Relaxed structures from a DFT study of Se on O's site in SrTiO3 (Pm-3m)

They can include metastable forms and reference structures, such as a clean host or a free molecule. Learned potentials proposed many of the starting structures, and made any amorphous part.

A periodic cell (O35SeSr12Ti12, charge +4), relaxed in r2SCAN with forces of up to 0.31 eV/Å left:
60
Lattice="3.9067 7.8133 3.9067 3.9067 3.9067 -7.8133 -3.9067 7.8133 -3.9067" pbc="T T T"
O 0.025 9.854 -9.845
O 2.023 11.715 -9.69
O 2.141 5.833 -7.769
Sr 0.006 7.846 -7.834
O -1.827 9.771 -7.807
O 1.888 9.781 -7.82
Sr 0.03 11.666 -7.75
O 2.183 13.627 -7.736
Se 4.29 6.52 -6.525
Ti -1.973 9.773 -5.977
O 3.928 9.794 -5.966
O 2.011 3.943 -5.865
Ti 1.74 5.83 -5.877
O -0.027 5.936 -5.863
Ti 1.967 9.743 -5.873
O 0.079 13.727 -5.902
O 5.592 7.597 -5.799
O 2.048 7.784 -5.83
O 1.954 11.72 -5.816
Ti 2.016 13.655 -5.767
O 2.067 15.645 -5.85
O -0.014 9.716 -5.696
O 3.98 13.619 -5.696
O 2.159 5.864 -3.993
Sr 0.054 7.802 -3.963
Sr 0.03 11.747 -4.003
O 5.822 9.731 -3.936
O 2.128 9.767 -3.892
Sr 3.903 11.693 -3.944
O 1.913 13.694 -3.872
Sr 3.93 7.916 -3.75
O -2.253 9.727 -3.712
O 0.059 5.983 -2.191
Ti -2.014 5.903 -2.063
Ti 2.046 5.913 -2.062
O 0.144 9.879 -2.137
O 0.013 2.052 -2.042
O 2.017 3.923 -1.964
Ti 2.091 9.803 -1.975
Ti 5.908 9.762 -2.013
Ti 1.857 13.654 -1.972
O 2.019 7.841 -1.949
O 3.99 9.755 -1.858
O 2.093 11.739 -1.919
O -0.05 13.461 -1.942
O 1.841 15.636 -1.924
Ti -1.527 9.558 -1.69
Sr -0.111 4.387 -0.525
O 1.979 5.828 -0.041
Sr 3.922 7.822 -0.036
O 1.887 9.767 0.016
Sr 3.926 11.723 -0.045
O 1.907 13.72 -0.025
Sr 0.14 7.775 0.084
Sr 0.065 11.738 0.061
Ti 1.915 5.91 1.88
O 2.037 7.766 1.92
Ti 1.99 9.811 1.925
O 1.901 11.755 1.901
Sr 3.831 7.676 3.754

A periodic cell (O77SeSr26Ti26, charge +4), relaxed in r2SCAN with forces of up to 0.11 eV/Å left:
130
Lattice="11.72 3.9067 0 0 11.72 -3.9067 3.9067 0 11.72" pbc="T T T"
Ti 9.663 9.885 -2.083
Ti 1.974 9.679 -1.959
Ti 5.838 9.786 -1.969
O 7.793 9.828 -2.02
O 9.726 11.776 -1.992
Ti 9.812 13.707 -1.968
O 11.749 13.655 -2.003
O 2.022 7.808 -1.948
O 3.928 9.755 -1.908
O 2.041 11.66 -1.862
O 5.866 11.745 -1.94
O 7.866 13.74 -1.861
Sr 11.541 8.282 -0.517
Sr 7.798 3.891 -0.059
Sr 3.92 3.961 -0.081
Sr 7.78 7.861 -0.057
O 1.94 5.829 -0.018
O 5.798 5.864 0.005
O 9.911 5.862 0.04
Sr 3.914 7.821 -0.024
O 1.915 9.717 0.019
O 5.903 9.749 0.003
O 9.711 9.827 -0.049
Sr 7.832 11.712 0.005
Sr 11.689 11.778 -0.035
O 9.848 13.685 -0.007
Sr 4.029 11.57 0.141
O 1.63 1.895 0.226
Se 12.112 6.531 1.327
O 4.028 2.058 1.757
Ti 5.999 1.96 1.925
O 9.903 3.964 1.938
Ti 5.725 5.819 1.939
O 7.769 5.885 1.93
Ti 1.882 5.961 1.907
O 3.911 9.779 1.938
Ti 9.76 9.758 1.926
O 11.706 9.793 1.882
O 5.938 3.911 1.966
O 3.831 5.648 1.96
Ti 9.532 5.851 1.979
O 2.005 7.777 1.965
O 5.758 7.776 1.971
O 9.863 7.772 1.971
O 7.82 9.644 1.969
Ti 5.875 9.72 1.967
Ti 1.947 9.809 1.956
O 5.914 11.7 1.958
O 9.714 11.707 1.956
O 11.714 13.621 2.016
Ti 9.747 13.661 1.953
O 13.649 15.609 1.977
O 1.676 3.682 2.051
Ti 2.373 1.69 2.221
O 9.875 5.849 3.848
O 5.767 1.946 3.908
O 5.842 5.854 3.895
Sr 3.9 7.845 3.92
Sr 7.791 7.837 3.939
O 13.636 9.695 3.873
O 5.853 9.776 3.916
O 9.784 9.769 3.89
Sr 3.908 11.689 3.913
Sr 7.821 11.694 3.875
Sr 11.675 11.745 3.902
O 9.644 13.676 3.918
O 13.716 13.661 3.899
O 2.182 1.873 3.987
Sr 11.706 3.837 3.991
Sr 7.799 3.888 3.953
Sr 3.955 3.952 3.994
Sr 11.661 7.923 4.093
Ti 5.859 1.936 5.808
O 7.812 1.985 5.771
O 7.85 5.837 5.795
Ti 5.879 5.872 5.824
O 11.755 5.883 5.794
O 9.749 7.815 5.848
O 7.809 9.795 5.827
Ti 9.753 9.786 5.846
Ti 13.673 9.792 5.805
O 13.65 11.719 5.81
O 11.707 13.694 5.772
Ti 13.64 13.673 5.822
O 5.84 3.903 5.861
O 9.811 3.906 5.856
O 3.909 5.886 5.85
Ti 9.79 5.854 5.859
O 5.897 7.817 5.858
O 13.706 7.804 5.872
O 3.91 9.737 5.881
Ti 5.863 9.765 5.855
O 11.707 9.763 5.856
O 9.754 11.734 5.853
O 5.821 11.751 5.921
Ti 9.733 13.693 5.859
O 3.933 1.913 6.017
Ti 13.682 5.874 5.971
Sr 3.902 3.957 7.737
Sr 3.864 11.542 7.7
Sr 11.707 11.741 7.738
O 6.003 1.945 7.838
Sr 7.837 3.926 7.764
Sr 11.707 3.9 7.829
O 13.593 5.839 7.84
O 5.932 5.861 7.778
O 9.829 5.863 7.795
Sr 3.906 7.812 7.758
Sr 7.853 7.817 7.778
Sr 11.713 7.837 7.818
O 5.903 9.769 7.826
O 9.726 9.783 7.803
O 13.63 9.818 7.758
Sr 7.867 11.648 7.751
O 9.928 13.675 7.812
O 13.623 13.689 7.798
Ti 5.843 1.966 9.646
O 3.916 6.027 9.586
O 3.908 2.026 9.681
Ti 5.915 5.884 9.681
O 7.836 5.88 9.726
O 13.61 7.858 9.686
O 5.85 3.925 9.769
O 9.742 3.913 9.762
O 13.708 3.915 9.761
Ti 9.794 5.882 9.762
Ti 13.693 5.874 9.789
O 9.813 7.82 9.751
O 11.737 5.84 9.871
O 7.761 1.958 10.002

A periodic cell (O35SeSr12Ti12, charge +4), relaxed in r2SCAN:
60
Lattice="3.9067 7.8133 3.9067 3.9067 3.9067 -7.8133 -3.9067 7.8133 -3.9067" pbc="T T T"
Ti 1.957 9.648 -9.731
O 1.497 11.985 -9.618
Se 0.359 13.189 -8.874
O 1.824 13.875 -7.989
O 1.951 5.907 -7.81
O 1.945 9.682 -7.794
Sr 3.923 15.678 -7.779
Sr -0.108 11.083 -7.478
O 1.998 11.722 -5.958
O 3.865 13.787 -5.97
Ti 1.723 5.854 -5.921
Ti -2.08 9.642 -5.868
O 3.941 9.703 -5.869
O 5.735 11.759 -5.852
O -0.006 13.583 -5.925
O 1.841 15.659 -5.883
O 2.345 4.041 -5.813
O 2.084 7.739 -5.804
Ti 1.989 9.678 -5.809
Ti 1.923 13.639 -5.813
O 3.913 17.429 -5.795
O 0.035 9.63 -5.68
Sr 3.874 11.713 -3.984
Sr 0.089 11.785 -4.03
O 1.937 13.643 -3.961
Sr 0.028 3.881 -3.874
O 1.829 5.9 -3.922
O -2.012 5.958 -3.881
Sr 0.042 7.757 -3.947
O -2.07 9.731 -3.923
O 5.896 9.793 -3.906
O 2.063 9.851 -3.906
Sr 3.829 15.538 -3.933
Sr 3.919 8.067 -3.806
Ti -1.591 9.996 -2.212
O -1.772 11.784 -2.105
O -1.828 3.92 -2
Ti 1.986 5.854 -2.031
O 2.156 7.869 -1.985
O 0.106 9.563 -2.03
Ti 5.919 9.735 -1.992
O 3.973 10.019 -1.972
O 3.852 13.55 -2
O -0.02 13.82 -2
O 2.006 15.593 -1.979
O 1.874 3.9 -1.936
O -0.068 6.073 -1.939
Ti 2.078 9.778 -1.934
O 1.785 11.748 -1.913
Ti 1.84 13.635 -1.896
Sr 0.006 3.966 -0.063
O 1.936 5.947 -0.033
Sr 0.008 7.783 0.001
Sr 3.905 7.804 -0.042
O 5.791 9.706 0.021
O 1.982 9.777 -0.008
Ti 1.935 5.932 1.857
Ti 1.914 9.742 1.908
O 3.867 9.659 1.955
Sr 3.84 7.754 3.818

A periodic cell (O35SeSr12Ti12, charge +4), relaxed in HSE06 with forces of up to 0.19 eV/Å left:
60
Lattice="3.9067 7.8133 3.9067 3.9067 3.9067 -7.8133 -3.9067 7.8133 -3.9067" pbc="T T T"
O 1.805 11.719 -9.735
O 1.804 15.452 -9.529
O -1.82 9.7 -7.792
O 1.896 9.753 -7.788
Sr 3.918 15.649 -7.753
Sr 0.005 11.654 -7.73
O 2.217 13.522 -7.721
O 2.335 5.925 -7.622
Se 4.251 6.793 -6.32
Ti -1.961 9.763 -6.022
Ti 1.72 5.786 -5.859
Ti 1.966 9.66 -5.899
O 3.903 9.735 -5.884
Ti 5.801 9.821 -5.914
O 0.033 13.66 -5.908
O 1.977 15.617 -5.864
O 3.897 17.575 -5.924
O 2.009 3.929 -5.797
O -2.036 7.815 -5.76
O 1.848 7.809 -5.758
O 1.948 11.711 -5.76
O 5.864 11.67 -5.841
O -0.07 9.767 -5.667
Ti 2.027 13.591 -5.748
O 3.954 13.632 -5.572
Sr 0.04 7.767 -3.974
Sr -0.005 11.722 -3.979
O 2.045 5.888 -3.95
O 5.788 9.774 -3.871
Sr 3.867 11.647 -3.944
O 1.831 13.696 -3.851
Sr 3.932 15.633 -3.944
O 2.102 9.754 -3.84
Sr 3.913 7.925 -3.632
O -2.456 9.911 -3.574
Ti -2.019 5.895 -2.075
Ti 2.061 5.917 -2.05
O -0.034 6.016 -2.077
O 0.067 9.668 -2.149
O 1.943 3.899 -2.027
Ti 5.908 9.734 -2.015
Ti 2.039 9.81 -2.01
O 3.86 13.62 -2.029
Ti 1.81 13.675 -1.964
O 2.041 7.791 -1.883
O 1.942 11.697 -1.894
O -0.068 13.541 -1.89
O 3.932 9.777 -1.801
Ti -1.604 9.523 -1.688
Sr -0.075 4.166 -0.702
Sr 3.883 11.711 -0.093
O 1.953 5.767 0.018
Sr 3.916 7.806 -0.022
O 1.765 9.721 0.045
O 1.927 13.685 -0.012
Sr 0.098 7.65 0.06
Ti 1.95 9.779 1.839
O 3.877 9.796 1.792
O 1.881 11.723 1.876
Sr 3.831 7.765 3.824

A periodic cell (O35SeSr12Ti12, charge +3, net moment 1 μB), relaxed in HSE06 with forces of up to 0.19 eV/Å left:
60
Lattice="3.9067 7.8133 3.9067 3.9067 3.9067 -7.8133 -3.9067 7.8133 -3.9067" pbc="T T T"
O -0.008 9.698 -9.678
O 1.116 12.3 -9.712
O 2.004 9.854 -7.853
O 2.204 13.764 -7.833
Sr 3.95 15.705 -7.684
Sr -0.096 11.508 -7.616
Ti 1.584 5.763 -5.953
O 0.06 13.553 -5.974
Ti 1.962 13.668 -5.95
O 1.964 7.71 -5.911
O 3.982 9.57 -5.88
Ti 1.945 9.707 -5.875
O 0.072 9.752 -5.864
O 2.085 11.692 -5.874
O 5.749 11.708 -5.864
Ti 5.8 13.586 -5.868
Se 3.971 5.896 -5.771
O -1.891 7.829 -5.845
Ti -2.032 9.729 -5.808
O 3.936 13.776 -5.836
O 1.882 15.631 -5.818
Sr 0.06 11.794 -4.08
O 1.92 5.847 -3.951
Sr 0.03 7.789 -4.003
Sr 3.837 11.663 -3.984
O 5.887 9.74 -3.896
O 2.012 9.76 -3.917
O 5.7 13.616 -3.897
O 1.94 13.652 -3.894
Sr 3.803 15.623 -3.914
O -2.059 5.978 -3.824
O -1.803 9.829 -3.844
Sr 3.941 7.999 -3.733
O -1.851 3.927 -1.954
O 1.896 3.9 -1.952
Ti -1.955 5.702 -1.968
Ti 1.982 5.926 -2.017
O -0.028 6.035 -1.987
O 0.15 9.322 -1.969
Ti -1.472 9.988 -1.957
O 5.835 11.706 -1.952
O -1.468 11.773 -1.965
Ti 1.804 13.68 -2.012
O -0.01 13.883 -1.987
O 2.187 7.768 -1.942
Ti 2.045 9.814 -1.94
Ti 5.898 9.777 -1.936
O 3.903 9.858 -1.945
O 1.749 11.694 -1.905
O 3.743 13.558 -1.87
O -0.005 1.887 -1.821
Sr 0.028 4.054 -0.169
O 1.969 5.844 -0.017
Sr 0.047 7.753 0.048
Sr 3.923 7.825 -0.03
O 1.989 9.758 0.031
O 5.819 9.764 0.042
Sr 3.93 11.653 0.036
Ti 1.933 5.846 1.903
Sr 3.794 7.689 3.787

A periodic cell (O35SeSr12Ti12, charge +2), relaxed in HSE06 with forces of up to 0.17 eV/Å left:
60
Lattice="3.9067 7.8133 3.9067 3.9067 3.9067 -7.8133 -3.9067 7.8133 -3.9067" pbc="T T T"
O 1.233 12.251 -9.731
O 1.984 9.816 -7.828
Sr 3.943 11.667 -7.756
O 2.236 13.781 -7.81
Sr -0.082 11.545 -7.677
Sr 3.958 15.694 -7.706
O 0.042 13.553 -6.018
Ti 1.958 13.681 -5.994
Ti 1.608 5.768 -5.922
O 1.973 7.697 -5.863
O 3.984 9.577 -5.868
Ti 1.936 9.722 -5.877
O 0.08 9.758 -5.91
O 2.088 11.695 -5.876
Se 4 5.884 -5.764
O -1.883 7.835 -5.846
Ti -2.016 9.729 -5.824
O 5.748 11.717 -5.844
Ti 5.793 13.589 -5.831
O 3.938 13.788 -5.838
O 1.866 15.635 -5.81
O 3.894 17.505 -5.776
Sr 0.059 11.813 -4.106
Sr 0.014 7.787 -3.991
Sr 7.725 11.618 -3.988
Sr 3.833 11.672 -3.971
O 1.719 5.819 -3.885
O 5.889 9.734 -3.884
O -1.659 9.836 -3.899
O 1.992 9.769 -3.915
O 5.663 13.633 -3.902
O 1.915 13.651 -3.889
Sr 3.8 15.614 -3.915
O -2.034 5.962 -3.822
Sr 3.935 7.967 -3.765
Ti 1.944 5.91 -2.062
O -1.839 3.934 -1.954
Ti -1.949 5.716 -1.956
O 2.196 7.77 -1.958
Ti 5.893 9.771 -1.952
O 3.903 9.86 -1.957
Ti -1.479 9.974 -2.03
O -1.474 11.775 -1.981
Ti 1.809 13.668 -2.018
O -0.005 13.893 -1.962
O 1.881 3.914 -1.938
O -0.07 6.091 -1.908
O 0.158 9.32 -1.925
Ti 2.041 9.785 -1.932
O 1.753 11.696 -1.905
O 5.829 11.706 -1.946
O 3.749 13.563 -1.921
O 0.011 1.883 -1.785
Sr 0.02 4.016 -0.142
O 1.974 5.858 0.004
Sr 3.913 7.814 -0.03
O 2.014 9.754 0.031
O 5.809 9.776 0.038
Sr 3.909 11.645 0.031
Ti 1.939 5.845 1.884

A periodic cell (O35SeSr12Ti12, charge +1, net moment 1 μB), relaxed in HSE06 with forces of up to 0.17 eV/Å left:
60
Lattice="3.9067 7.8133 3.9067 3.9067 3.9067 -7.8133 -3.9067 7.8133 -3.9067" pbc="T T T"
O 1.956 7.801 -9.744
O -0.033 9.847 -9.64
O 2.027 9.763 -7.794
O 1.967 13.715 -7.814
Sr 0.032 11.671 -7.748
Sr 3.956 15.669 -7.731
Se 3.895 5.994 -6.016
O 3.91 13.711 -6.004
Ti 1.546 5.783 -5.944
O 1.638 7.824 -5.878
Ti 1.898 9.649 -5.89
O -0.017 9.889 -5.921
O 2.041 11.729 -5.866
Ti 2.002 13.631 -5.899
O -1.918 7.84 -5.841
O 3.931 9.568 -5.814
Ti -1.973 9.773 -5.838
O 5.788 11.69 -5.836
O 0.036 13.614 -5.815
O 1.938 15.647 -5.823
O -0.179 5.801 -5.544
O 2.091 5.866 -3.965
Sr 3.866 11.617 -4.025
Sr 0.034 11.756 -4.003
Sr 3.849 15.693 -3.977
Sr 0.001 7.819 -3.898
O 5.937 9.741 -3.9
O 1.916 9.764 -3.899
O 5.476 13.642 -3.88
O 2.075 13.664 -3.885
Sr -0.017 3.87 -3.846
Sr 3.967 7.893 -3.772
O -1.756 9.78 -3.835
O 0.02 5.867 -2.094
O 0.005 13.804 -2.066
O 1.91 3.911 -1.955
Ti 2.013 5.896 -2.029
Ti -1.942 5.966 -2.002
O 2.067 7.778 -1.96
Ti 2.067 9.808 -1.966
O 3.913 9.77 -2.027
O 5.67 11.707 -1.962
Ti 1.845 13.686 -2.008
O -1.83 7.8 -1.9
Ti -1.579 9.819 -1.897
Ti 5.89 9.785 -1.939
O -1.587 11.726 -1.927
O 1.867 11.708 -1.938
O 0.174 9.594 -1.777
O -0.023 1.93 -1.723
Sr -0.008 4.116 -0.239
O 1.889 5.846 -0.013
Sr 0.051 7.758 0.036
Sr 3.909 7.818 -0.021
O 2.127 9.752 0.04
O 5.742 9.778 0.04
O 1.74 13.691 0.046
Ti 1.925 5.807 1.914
Ti 1.935 9.78 1.936
Sr 3.843 7.691 3.781

A periodic cell (O35SeSr12Ti12), relaxed in HSE06 with forces of up to 0.17 eV/Å left:
60
Lattice="3.9067 7.8133 3.9067 3.9067 3.9067 -7.8133 -3.9067 7.8133 -3.9067" pbc="T T T"
O -0.031 9.757 -9.712
O 1.957 11.709 -9.748
O 1.978 9.753 -7.811
Sr 0.019 11.696 -7.812
O 2.16 13.721 -7.818
Sr 3.961 15.7 -7.702
O 0.011 9.967 -5.963
O 0.016 13.555 -6
Ti 1.606 5.807 -5.874
Se 3.908 6.116 -5.905
O -1.824 7.835 -5.872
O 1.565 7.825 -5.865
O 3.94 9.539 -5.873
Ti 1.89 9.677 -5.871
Ti 5.837 9.751 -5.876
O 2.095 11.74 -5.885
O 5.728 11.716 -5.852
Ti 1.995 13.651 -5.922
O 3.906 13.795 -5.878
Ti -1.941 9.804 -5.79
Ti 5.839 13.696 -5.8
O 1.856 15.652 -5.835
Sr 3.858 11.681 -3.977
Sr 0.049 11.788 -4.028
Sr 3.841 15.673 -3.959
O 1.748 5.834 -3.9
Sr -0.014 7.804 -3.881
O 5.88 9.749 -3.916
O -1.663 9.772 -3.92
O 1.955 9.778 -3.935
Sr 7.764 11.678 -3.919
O 1.914 13.672 -3.917
O 5.603 13.656 -3.905
Sr -0.029 3.89 -3.835
Sr 3.949 7.965 -3.736
O -1.882 3.9 -1.96
O 1.855 3.907 -1.951
Ti 1.992 5.916 -2.022
Ti -1.929 5.968 -1.959
O 2.148 7.777 -1.962
O 3.891 9.888 -1.985
O -1.497 11.735 -1.963
O 5.815 11.712 -1.969
Ti 1.827 13.731 -1.986
O -0.009 13.907 -1.966
O -0.01 5.964 -1.941
O 0.164 9.455 -1.904
Ti 2.022 9.846 -1.916
Ti 5.874 9.795 -1.905
Ti -1.589 9.861 -1.937
O 1.733 11.703 -1.943
O 3.726 13.46 -1.92
O 0 1.867 -1.783
Sr -0.002 4.102 -0.215
O 1.981 5.853 -0.007
Sr 0.042 7.781 0.041
Sr 3.904 7.852 0.017
O 2.036 9.758 0.013
O 5.787 9.788 0.007
O 1.878 13.698 0.012

A periodic cell (O35SeSr12Ti12, charge +4), relaxed in DD-RSH-CAM with forces of up to 0.13 eV/Å left:
60
Lattice="3.9067 7.8133 3.9067 3.9067 3.9067 -7.8133 -3.9067 7.8133 -3.9067" pbc="T T T"
O 1.852 11.699 -9.723
O -1.84 9.704 -7.807
O 1.913 9.738 -7.781
Sr 3.919 15.651 -7.754
O 2.239 5.911 -7.657
Sr 0.016 11.644 -7.724
O 2.189 13.524 -7.715
Se 4.298 6.836 -6.283
Ti -1.955 9.752 -6.045
Ti 1.717 5.801 -5.875
Ti 1.977 9.661 -5.903
O 3.899 9.747 -5.857
O 5.858 11.671 -5.857
O 0.027 13.66 -5.89
O 1.978 15.626 -5.874
O 3.905 17.583 -5.905
O 2.015 3.939 -5.795
O -2.042 7.819 -5.764
O 1.842 7.813 -5.757
O 1.945 11.717 -5.756
Ti 2.022 13.596 -5.752
O -0.082 9.763 -5.686
O 5.715 7.658 -5.606
O 3.944 13.633 -5.615
Sr 0.053 7.768 -3.966
Sr 0.012 11.724 -3.994
Sr 3.931 15.622 -3.954
O 2.05 5.885 -3.945
O 5.811 9.786 -3.871
Sr 3.868 11.658 -3.941
O 2.077 9.754 -3.839
O 1.853 13.695 -3.849
Sr 3.909 7.934 -3.608
O -2.45 9.915 -3.521
Ti -2.014 5.877 -2.086
Ti 2.05 5.909 -2.06
O -0.03 5.983 -2.087
O 0.075 9.685 -2.116
O 1.95 3.89 -2.023
Ti 2.04 9.812 -2.005
Ti 5.917 9.751 -2.021
O 3.855 13.63 -1.986
Ti 1.816 13.674 -1.969
O 2.033 7.784 -1.893
O 1.94 11.701 -1.898
O -0.069 13.552 -1.913
O 3.935 9.777 -1.828
Ti -1.595 9.495 -1.674
Sr -0.083 4.129 -0.714
Sr 3.885 11.703 -0.105
O 1.932 5.762 0.028
Sr 3.918 7.806 -0.034
O 1.799 9.725 0.038
O 1.901 13.689 -0.012
Sr 0.097 7.641 0.053
Ti 1.939 9.769 1.837
O 3.874 9.789 1.819
Ti 1.905 5.923 1.902
O 1.874 11.721 1.87
Sr 3.821 7.775 3.811

A periodic cell (O35SeSr12Ti12, charge +3, net moment 1 μB), relaxed in DD-RSH-CAM with forces of up to 0.13 eV/Å left:
60
Lattice="3.9067 7.8133 3.9067 3.9067 3.9067 -7.8133 -3.9067 7.8133 -3.9067" pbc="T T T"
O -0.01 9.706 -9.674
O 1.088 12.349 -9.674
O 2.034 9.846 -7.864
Sr 3.943 11.663 -7.77
O 2.215 13.775 -7.807
Sr 3.943 15.709 -7.726
Sr -0.046 11.5 -7.607
Ti 1.569 5.756 -6.05
O 0.048 13.573 -5.952
Ti 1.985 13.672 -5.984
O 1.922 7.719 -5.938
O -1.903 7.829 -5.857
O 3.986 9.595 -5.872
O 0.082 9.74 -5.886
Ti 1.949 9.683 -5.879
Ti 5.857 9.757 -5.861
O 2.059 11.7 -5.883
O 5.77 11.705 -5.884
Ti 5.797 13.583 -5.904
O 3.938 13.749 -5.858
Ti -2.018 9.747 -5.814
O 1.899 15.638 -5.813
Se 3.889 5.931 -5.617
Sr 0.095 11.778 -4.063
O 1.91 5.832 -3.972
Sr 0.053 7.798 -4.006
Sr 3.814 11.647 -4.014
O 1.917 1.97 -3.872
O 2.01 9.744 -3.927
O 5.898 9.739 -3.902
O -1.775 9.808 -3.869
O 5.647 13.605 -3.938
O 1.952 13.653 -3.873
Sr 3.782 15.631 -3.942
O -2.062 5.985 -3.801
Sr 3.959 8.029 -3.682
O -1.865 3.907 -1.959
Ti -1.94 5.679 -1.971
O 0 5.984 -2.019
O 0.13 9.377 -1.962
Ti -1.524 9.969 -2.003
O 5.798 11.7 -2.002
O -1.526 11.768 -1.992
Ti 1.821 13.7 -2.022
O -0.01 13.856 -1.966
O 1.92 3.889 -1.946
Ti 2.011 5.916 -1.901
O 2.151 7.763 -1.935
Ti 2.04 9.819 -1.936
O 3.899 9.844 -1.939
Ti 5.909 9.79 -1.926
O 1.771 11.682 -1.917
O 0.005 1.898 -1.828
O 3.738 13.568 -1.821
Sr 0.032 4 -0.129
O 1.971 5.842 -0.024
Sr 3.943 7.831 -0.019
O 1.997 9.756 0.021
Sr 3.941 11.657 0.025
Sr 3.838 7.733 3.817

A periodic cell (O35SeSr12Ti12, charge +2), relaxed in DD-RSH-CAM with forces of up to 0.16 eV/Å left:
60
Lattice="3.9067 7.8133 3.9067 3.9067 3.9067 -7.8133 -3.9067 7.8133 -3.9067" pbc="T T T"
O -0.01 9.698 -9.688
O 1.225 12.277 -9.738
O 1.981 9.806 -7.829
Sr 3.95 11.674 -7.764
O 2.235 13.783 -7.811
Sr -0.076 11.535 -7.676
Sr 3.958 15.693 -7.713
O 0.041 13.563 -6.017
Ti 1.969 13.682 -5.995
Ti 1.6 5.77 -5.92
O 1.953 7.697 -5.866
O 3.979 9.594 -5.871
Ti 1.937 9.718 -5.873
O 0.078 9.757 -5.907
O 2.072 11.694 -5.887
O 5.761 11.715 -5.851
Se 3.993 5.883 -5.773
O -1.891 7.833 -5.835
Ti -2.007 9.728 -5.822
Ti 5.795 13.585 -5.826
O 3.936 13.768 -5.842
O 1.884 15.631 -5.815
Sr 0.066 11.813 -4.106
Sr 0.023 7.791 -3.981
Sr 3.828 11.674 -3.976
O 1.91 1.957 -3.866
O 1.712 5.82 -3.883
O 5.886 9.742 -3.881
O -1.658 9.842 -3.902
O 2.007 9.765 -3.917
O 5.654 13.617 -3.903
O 1.91 13.658 -3.89
Sr 3.795 15.612 -3.911
O -2.033 5.949 -3.817
Sr 3.937 7.976 -3.758
Ti 1.948 5.906 -2.062
Ti -1.95 5.698 -1.953
O 2.174 7.774 -1.96
Ti -1.489 9.988 -2.029
O -1.487 11.784 -1.981
Ti 1.813 13.664 -2.016
O -0.006 13.877 -1.962
O -1.85 3.918 -1.944
O 1.889 3.914 -1.944
O -0.073 6.066 -1.901
O 0.158 9.364 -1.929
Ti 2.04 9.784 -1.926
O 3.908 9.838 -1.948
Ti 5.888 9.773 -1.95
O 1.777 11.695 -1.909
O 5.807 11.701 -1.942
O 3.743 13.58 -1.924
O 0.013 1.896 -1.786
Sr 0.038 4.025 -0.135
O 1.979 5.864 0.002
Sr 3.919 7.81 -0.03
O 2.02 9.749 0.034
Sr 3.913 11.642 0.029
Ti 1.946 5.853 1.886
Sr 3.824 7.699 3.815

A periodic cell (O35SeSr12Ti12, charge +1, net moment 1 μB), relaxed in DD-RSH-CAM with forces of up to 0.15 eV/Å left:
60
Lattice="3.9067 7.8133 3.9067 3.9067 3.9067 -7.8133 -3.9067 7.8133 -3.9067" pbc="T T T"
O 1.95 7.806 -9.743
O -0.031 9.866 -9.656
O 2.011 9.767 -7.8
O 2.01 13.709 -7.809
Sr 0.031 11.647 -7.718
Sr 3.956 15.673 -7.733
Se 3.893 5.972 -5.989
O 3.912 13.704 -5.975
Ti 1.545 5.785 -5.948
O 1.647 7.825 -5.88
Ti 1.901 9.65 -5.889
O -0.018 9.872 -5.898
O 2.027 11.731 -5.865
Ti 2.008 13.639 -5.898
Ti 5.838 13.691 -5.878
O -1.941 7.84 -5.844
O 3.929 9.584 -5.826
Ti -1.973 9.77 -5.839
O 5.796 11.695 -5.845
O 0.036 13.619 -5.846
O 1.951 15.65 -5.826
O -0.188 5.829 -5.59
O 2.044 5.859 -3.963
Sr 3.868 11.626 -4.024
Sr 0.034 11.753 -3.998
Sr 3.852 15.687 -3.98
Sr 0.002 7.815 -3.902
O 5.919 9.749 -3.898
O 1.947 9.757 -3.905
O 5.504 13.642 -3.885
O 2.038 13.67 -3.889
Sr 3.971 7.908 -3.759
O -1.772 9.771 -3.832
O 0.021 5.853 -2.069
O 1.917 3.907 -1.952
Ti 2.01 5.89 -2.019
Ti -1.941 5.966 -2.001
O 2.058 7.772 -1.956
O 3.917 9.748 -2
Ti 2.066 9.806 -1.965
O 5.647 11.708 -1.963
Ti 1.841 13.678 -2.009
O -0.004 13.79 -2.047
O -1.804 7.801 -1.898
Ti -1.572 9.824 -1.897
Ti 5.88 9.793 -1.94
O -1.602 11.729 -1.925
O 1.885 11.706 -1.942
O 0.182 9.611 -1.813
O -0.022 1.941 -1.749
Sr -0.01 4.105 -0.224
O 1.905 5.842 -0.013
Sr 0.056 7.764 0.037
Sr 3.91 7.818 -0.018
O 2.106 9.755 0.037
O 5.768 9.78 0.04
O 1.761 13.694 0.044
Sr 3.88 11.691 0.053
Ti 1.932 5.811 1.917
Sr 3.842 7.683 3.76

A periodic cell (O35SeSr12Ti12), relaxed in DD-RSH-CAM with forces of up to 0.16 eV/Å left:
60
Lattice="3.9067 7.8133 3.9067 3.9067 3.9067 -7.8133 -3.9067 7.8133 -3.9067" pbc="T T T"
O -0.028 9.785 -9.716
O 1.976 9.757 -7.812
Sr 0.022 11.674 -7.787
O 2.171 13.717 -7.816
Sr 3.956 15.705 -7.707
O 0.017 13.573 -6.002
Ti 1.601 5.813 -5.876
Se 3.916 6.083 -5.903
O -1.862 7.835 -5.868
O 1.581 7.828 -5.865
O 3.939 9.569 -5.878
Ti 1.892 9.679 -5.87
O 0.01 9.941 -5.949
O 2.074 11.742 -5.885
O 5.746 11.712 -5.858
Ti 1.999 13.659 -5.921
O 3.907 13.775 -5.874
Ti -1.939 9.8 -5.791
Ti 5.832 13.696 -5.8
O 1.881 15.654 -5.842
Sr 3.857 11.686 -3.976
Sr 0.048 11.784 -4.025
Sr 3.842 15.677 -3.954
O 1.739 5.833 -3.902
Sr -0.012 7.804 -3.877
O -1.666 9.774 -3.921
O 1.972 9.778 -3.935
O 5.872 9.757 -3.916
Sr 7.761 11.661 -3.94
O 1.904 13.678 -3.917
O 5.601 13.652 -3.906
Sr -0.034 3.896 -3.84
Sr 3.949 7.97 -3.739
O -1.901 3.9 -1.951
O 1.868 3.906 -1.951
Ti 1.987 5.911 -2.026
Ti -1.927 5.971 -1.96
O 2.126 7.773 -1.963
O 3.898 9.851 -1.974
O -1.516 11.731 -1.961
O 5.769 11.715 -1.965
Ti 1.832 13.722 -1.983
O -0.01 13.878 -1.973
O -0.009 5.931 -1.934
O -1.911 7.802 -1.931
O 0.172 9.497 -1.915
Ti 2.027 9.837 -1.915
Ti 5.871 9.804 -1.908
Ti -1.586 9.858 -1.936
O 1.771 11.701 -1.947
O 3.722 13.512 -1.925
O -0.002 1.892 -1.789
Sr -0.002 4.098 -0.198
O 1.979 5.853 -0.01
Sr 0.043 7.788 0.03
Sr 3.901 7.851 0.014
O 2.033 9.764 0.016
O 5.795 9.786 0.005
O 1.873 13.694 0.017
Ti 1.939 5.842 1.935
